Computed values

* In$_2$PAs (space group P$\bar{4}$m2), uniaxial strain ε = +2% along [100]: PBE+D3 (remark: doubtful: the gap is so narrow that the bands may be crossed or inverted) calculated smallest valence-to-conduction band gap at the same k-point 0.027 eV
* LaYH6O6 (space group P-6): PET-OMat-S (machine-learned potential) cell volume per atom 10 Å³/atom
* Ag$_3$Li (space group I4/mmm): LDA mean density of states in a window of roughly ±0.2 eV centred on E$_F$ 0.293 states/eV per atom, average electron speed at the Fermi level 10.67 10⁵ m/s
* In2GaAlO6 (space group P-6m2, No. 187): TPSS cell volume per atom 11 Å³/atom
* Hf2N (space group P42/mnm): PBEsol formation enthalpy -1.4 eV per atom
* InGaAl2Sb4 (space group P3m1), P3m1 order with 10% unlike pairs: PBEsol0 (remark: doubtful: it includes the strain energy of another functional's geometry) configurational energy relative to the ordered P3m1 structure containing 20% unlike pairs -1.264 meV per atom
* V$_2$TaHfSi$_4$ (space group Pmmm): RPBE mean density of states in a window of roughly ±0.2 eV centred on E$_F$ 0.604 states/eV per atom
* SnZnLi$_2$S$_4$ (space group I$\bar{4}$2m), uniaxial strain ε = -1.5% along [100]: PET-OMAD-S (machine-learned potential) cell volume per atom 21 Å³/atom
* Ta$_2$AsP (space group Imm2): MACE-MPA-0 (machine-learned potential) formation enthalpy -0.7 eV per atom
* L12 Pt3In (space group Pm-3m): LDA cell volume per atom 16 Å³/atom; vs observed: volume = 15.86 Å³/atom (diffraction)
* Ga$_2$LaBO$_6$ (space group R32): PBE (remark: doubtful) hole conductivity effective mass (directional harmonic mean) 1.775 mₑ
* hieratite (K$_2$SiF$_6$): HSE06@PBE calculated bandgap energy 9.8 eV; vs observed: optical gap = 9.6 eV (powder, 7.3 K, exciton peak in synchrotron VUV luminescence excitation spectrum)
* GeSc$_2$Te$_4$, 2D sheet: PBEsol average nearest-neighbor distance 2.823 angstrom, thickness between the outermost atoms 10.73 angstrom, unit cell dimension a 4.021 angstrom, mean distance between the scandium site and the 6 closest atoms 2.897 angstrom
* InGaAsSb (space group Pmm2): PBEsol lowest optical-branch frequency at the BZ center (negative for an imaginary mode) 46.80 cm-1
* Cs4Fe3CoF12 (space group R-3m): PBE+U formation enthalpy -2.7 eV per atom
* AlInCdO$_4$ (space group R3m): SevenNet-0 (machine-learned potential) (remark: without LO-TO splitting) ω$_{max}$(Γ) 615 cm-1